Within LDA, orthorhombic CaGe2O5 (remark: doubtful: it includes the strain energy of another functional's geometry) is found to have a formation energy of -2.46 eV/atom. Within MS-PBEl, V4AlS8 [F-43m] (remark: doubtful: the cells may be in different spin or electronic states, so their differences needn't come from the stated change) is found to have a density of states within about 0.4 eV of the Fermi level of 0.656 states/eV per atom. Within MN15, a neutral K self-interstitial in potassium indium bismuth chloride K2InBiCl6 [R3, no. 146] (periodic cell with 30 atoms) is found to have a calculated widest gap near the Fermi level of 2.206 eV, a calculated gap between filled and empty levels of 0.000 eV, a net spin moment of the cell of 1 μB and a largest spin moment on one atom of 0.468 μB. La5ScAs2S [Cm] was studied in SevenNet-l3i5 (machine-learned potential) (remark: doubtful: it relaxed to a cell whose proportions differ from the given one's by over 8%), where its shear modulus (Hill average) equals 17.08 GPa, its Young's modulus (Hill average) equals 45.42 GPa, its highest zone-centre vibration of the computed cell equals 278.4 cm⁻¹, its energy of mixing from Sc6As2S and La6As2S in the C2/m structure equals 28.29 meV/atom, its Poisson's ratio (Hill average) equals 0.330 and its longitudinal speed of sound in a polycrystal equals 3.404 km/s. Within HSE06, a neutral Rh vacancy (site 1 of 3) in Ir2Rh3 [P-1] (30-atom cell) is found to have a density of states within about 0.4 eV of the Fermi level of 0.839 states/eV per atom. Within HISS, the (110) surface of Y2FeIrGa4 [Amm2] (8.9 Å film) (remark: not the ground state) is found to have a net magnetic moment of 0.35 μB/atom. Within HSE03, intermetallic TiRhCu(110) [I4mm, no. 107] (4.4 Å thick film) is found to have a density of states within about 0.2 eV of the Fermi level of 0.714 states/eV per atom. Within optPBE-vdW, Ag substituting for Rh in intermetallic RhCu2In [P4/mmm, no. 123] (substituted fraction x = 1/8) is found to have a density of states within about 0.4 eV of the Fermi level of 0.299 states/eV per atom. Pt substituting for Al in AlSb [F-43m] (1 in 27) was studied in HSE06 (remark: doubtful), where its calculated widest gap near the Fermi level equals 0.607 eV, its net spin moment of the cell equals 3 μB and its largest spin moment on one atom equals 0.607 μB. In the lab, undoped AlSb (F-43m) shows a band gap of 1.63 eV (300 K, bulk). A neutral Zr antisite on the Ti site in ordered Zr0.5Ti0.5Te2 [P2/m, no. 10] (periodic cell with 24 atoms) was studied in r²SCAN+D3(BJ), where its density of states within about 0.4 eV of the Fermi level equals 0.361 states/eV per atom. Within SevenNet-0 (machine-learned potential), the thallium iron bromide TlFeBr4 [Pnna, no. 52] (remark: not the ground state) is found to have a volume of 37.6 Å³/atom. Measurements on it find a volume of 33.91 Å³/atom (diffraction). the iron germanide Fe3Ge [Pm-3m, no. 221] was studied in PET-OMat-S (machine-learned potential), where its longitudinal speed of sound in a polycrystal equals 5.300 km/s, its transverse speed of sound in a polycrystal equals 2.783 km/s and its elastic Debye temperature equals 404.9 K. Within PBEsol, the scandium manganese titanium oxide Sc2MnTiO6 [R3, no. 146] is found to have a largest spin moment on one atom of 4.019 μB. Within HSE06, intermetallic CrAl8(001) [I4/mmm, no. 139] (5.9 Å thick film) (remark: doubtful: it includes the strain energy of another functional's geometry) is found to have a surface energy of 1.15 J/m2. A neutral Ti-site vacancy in titanium tungsten germanide Ti2WGe2 [P4/mbm, no. 127] (30-atom supercell, elemental reference states) was studied in r2SCAN, where its formation energy equals 2.95 eV. Within r2SCAN, the (100) surface of BeHgS2 [Pmn21] (7.4 Å film) is found to have a calculated band gap of 2.31 eV.